Simulation summary

H2INa [P21/m, No. 11]; PBEsol+D3(BJ) (remark: doubtful); hole mass (harmonic mean over directions) 1.155 m_e
Ba2SnPbO6 [C2/m], +2% uniaxial strain along [100]; r2SCAN; lowest optical phonon at the zone centre (negative if imaginary) -33.58 cm⁻¹
O3S [P21/c, No. 14], (001)-plane biaxial strain: +1.5%; rVV10; calculated smallest direct gap 4.774 eV
Hf2Co4AgAu [I4/mmm]; rSCAN; net moment 0.2 μB/atom
NaInSe2 [P-3m1], -3% biaxial strain in the (0001) plane; PBEsol (remark: doubtful); static permittivity 15
CuHfPt2 [I4/mmm, No. 139]; SevenNet-0 (machine-learned potential); bulk modulus 216 GPa
BeNaSb [P-6m2, No. 187]; PET-OMAD-S (machine-learned potential); volume 23 Å³/atom; vs experiment: BeNaSb (P63/mmc): volume 23.10 Å³/atom (diffraction)
AsCa2PS6 [R3, No. 146], (0001)-plane biaxial strain: -0.5%; r2SCAN+D3(BJ) (remark: without LO-TO splitting); top optical phonon 575 cm-1
B7P2As3Sb2 [R3m], +1.2% biaxial strain in the (11-20) plane; PBEsol (remark: without LO-TO splitting); top optical phonon 756 cm-1
NiCuGaAl [F-43m]; r2SCAN; electron-phonon coupling constant λ 0.317; electrons' mean free path at 300 K 16.80 nm
In2Al5As4P3 [R3m]; PET-OMat-S (machine-learned potential); bulk modulus 66 GPa
CdHg3Te8Zn4 [P3m1, No. 156]; PET-OMat-S+D3(BJ) (machine-learned potential); bulk modulus 43 GPa
AsGa4N3 [P3m1, No. 156]; GFN1-xTB (tight binding); lowest optical phonon at the zone centre (negative if imaginary) 39.29 cm⁻¹
As7BGa5In [R3m, No. 160]; rev-vdW-DF2 (remark: doubtful: it includes the strain energy of another functional's geometry); energy of formation -0.1 eV/atom
AsCdSbSn [Cm, No. 8]; r2SCAN; density of states within about 0.4 eV of the Fermi level 0.073 states/eV per atom
Mo3Pd [Pm-3n]; rSCAN; volume 15 Å³/atom
BCuHgS4Zn [I-4, No. 82]; PBEsol; hole mass (harmonic mean over directions) 0.637 m_e; shear modulus (Hill average) 37.83 GPa; Young's modulus (Hill average) 99.75 GPa; elastic constant C11 130.1 GPa; elastic constant C12 78.59 GPa; elastic constant C13 74.40 GPa
Ca3AlO4F [I4/mcm]; SevenNet-0+D3(BJ) (machine-learned potential); energy of formation -3.3 eV/atom
W3Zn2CdIn6 [Fmmm]; r2SCAN+SOC (remark: doubtful: it includes the strain energy of another functional's geometry); energy of formation 0.4 eV/atom
In2MgS2Te2 [C2, No. 5]; r2SCAN; mean distance from S to its 3 nearest neighbours 2.502 Å
CdCu3O6Zn2 [P3m1, No. 156]; PBEsol; net moment 0.0 μB/atom
Ga6HfTi [P4/mmm, No. 123]; PBEsol; bulk modulus 107 GPa
Cu3S3SeV [R3m, No. 160]; PBEsol; calculated smallest direct gap 1.351 eV
SiSn2 [Imma, No. 74]; r2SCAN; density of states within about 0.2 eV of the Fermi level 0.079 states/eV per atom
Hf3TiC4 [Pmmm]; PBEsol; lowest optical phonon at the zone centre (negative if imaginary) 144.4 cm⁻¹; electron-phonon coupling constant λ 0.203; electrons' mean free path at 300 K 19.05 nm
HfS3Se3Zr2 [P1, No. 1]; r2SCAN+D3(BJ); calculated band gap 0.9 eV
Al3In2P5 [I-4m2, No. 119]; PBEsol (remark: doubtful); mean electron mass 0.33 m_e
RbK4AuAs2 [R-3m]; PBEsol (remark: doubtful); mean electronic relative permittivity 6.688; long-wavelength refractive index (mean over directions) 2.586
Sc2N [P-3m1]; vdW-DF-cx; volume 16 Å³/atom
Ba2IrO4 [I4/mmm], +1% biaxial strain in the (110) plane, other dimensions held; PBEsol; density of states within about 0.2 eV of the Fermi level 0.528 states/eV per atom; energy relative to the unstrained cell 2.656 meV/atom; mean in-plane stress, positive in tension 2.681 GPa
Ge2InO7Y [C2, No. 5], (001)-plane biaxial strain: -1%; PBEsol; volume 13 Å³/atom
Sn4S6TeSe [P1]; HSE06+D3(BJ); mean electron mass 0.33 m_e